Calculations on monoclinic La$_2$RuZn in P2$_1$/m, #11 with r²SCAN yield an atomic volume of 25 Å³/atom.
Calculations on rhombohedral SrMg(CO$_3$)$_2$ in R-3c, #167 with r²SCAN yield an atomic volume of 11 Å³/atom.
Calculations on LiMg6CrO8 in P4/mmm with HSE yield an atomic volume of 9 Å³/atom.
Calculations on tetragonal ordered Y$_2$Mg$_{0.5}$Cd$_{0.5}$Ge$_2$ in P4/mbm, #127 with r²SCAN yield an atomic volume of 22 Å³/atom.
Calculations on monoclinic Hf$_{24}$Ge$_{24}$N in Pm, #6 (no spin) with r²SCAN yield an atomic volume of 18 Å³/atom.
Calculations on orthorhombic Lu$_2$Te$_3$ in Fddd, #70 with r2SCAN+rVV10 yield an atomic volume of 33 Å³/atom.
With HSE, we obtain for orthorhombic Cu$_8$SnS$_6$ in Pmn2$_1$, #31 an atomic volume of 18 Å³/atom.
Calculations on tetragonal Pd$_5$BiSe in P4/mmm, #123 with r²SCAN yield an atomic volume of 17 Å³/atom.
Calculations on orthorhombic HfCrSi in Pnma, #62 with r²SCAN yield an atomic volume of 16 Å³/atom.
Calculations on chalcopyrite CuAlS$_2$ with HSE06+D3 yield an atomic volume of 18 Å³/atom. Experiment gives CuAlS2 (I-42d) a volume of 18.57 Å³/atom (diffraction).
Calculations on orthorhombic MnCo$_4$Ga$_3$ in Fmm2, #42 with r²SCAN yield an atomic volume of 12 Å³/atom.
Calculations on BaPdZn in P21/m (no spin) with r²SCAN yield an atomic volume of 26 Å³/atom.
Calculations on rhombohedral Nb$_2$Cr$_2$C$_3$ in R-3m, #166 with r2SCAN+rVV10 yield an atomic volume of 11 Å³/atom.
With r²SCAN, we obtain for trigonal NiRhAl in P-3m1, #164 an atomic volume of 12 Å³/atom.
With r2SCAN+U+rVV10, we obtain for monoclinic AlCrO$_3$ in P2$_1$/m, #11 an atomic volume of 11 Å³/atom.
Calculations on orthorhombic BCeRu2 in Pnma, No. 62 with r²SCAN yield an atomic volume of 15 Å³/atom.